DFT results

Within r²SCANh, the barium mercury oxide BaHgO2 [#162] is found to have a volume of 21.4 A^3/atom. Experimentally, BaHgO2 (P6322) has a volume of 20.59 Å³/atom (diffraction).
(C3H4N2)(C2N2S4) [#1] was studied in r²SCAN+D3, where its volume equals 15.2 A^3/atom.
Within PBE, CeCoZn intermetallic [#189] is found to have a volume of 17.9 A^3/atom.
Within r²SCAN+D4, LiOH·H2O [#6] is found to have a volume of 7.4 A^3/atom. In experiments on LiH3O2 (C2/m), the volume is 7.59 Å³/atom (diffraction).
wurtzite ZnTe [#186] was studied in PBE, where its volume equals 29.5 A^3/atom. Experiment gives it a volume of 27.59 Å³/atom (diffraction).
Na2PtH4 [I4/mmm] was studied in r2SCAN, where its volume equals 12.8 A^3/atom. As measured, it has a volume of 13.49 Å³/atom (diffraction).
the barium yttrium copper telluride BaYCuTe3 [#63] was studied in r²SCAN+rVV10, where its volume equals 30.9 A^3/atom. Experimentally, it has a volume of 30.44 Å³/atom (diffraction).
the strontium tin telluride Sr2SnTe3 [#31] was studied in r²SCAN+rVV10, where its volume equals 35.7 A^3/atom.
LiFe2Cr3O8 [R3m] was studied in r²SCAN+U, where its volume equals 10.3 A^3/atom.
Within r2SCAN, the sodium copper palladium oxide Na2CuPd2O4 [#8] is found to have a volume of 11.8 A^3/atom.
Within r2SCAN, the scandium rhodium boride ScRh3B [#8] (no spin) is found to have a volume of 13.6 A^3/atom. Experimentally, ScRh3B (Pm-3m) has a volume of 13.56 Å³/atom (diffraction).
Be6C16N3 [Cmmm] (no spin) was studied in r2SCAN, where its volume equals 7.8 A^3/atom.
the lithium thallium fluoride LiTlF4 [#65] was studied in r2SCAN, where its volume equals 12.9 A^3/atom.
GeAs2-type SiP2 was studied in r2SCAN, where its volume equals 22.0 A^3/atom. In the lab, SiP2 (Pa-3) shows a volume of 15.36 Å³/atom (diffraction).
W7Al intermetallic [#123] was studied in r2SCAN, where its volume equals 15.8 A^3/atom.
the sodium calcium phosphide NaCaP [#216] was studied in r²SCAN+rVV10, where its volume equals 25.5 A^3/atom.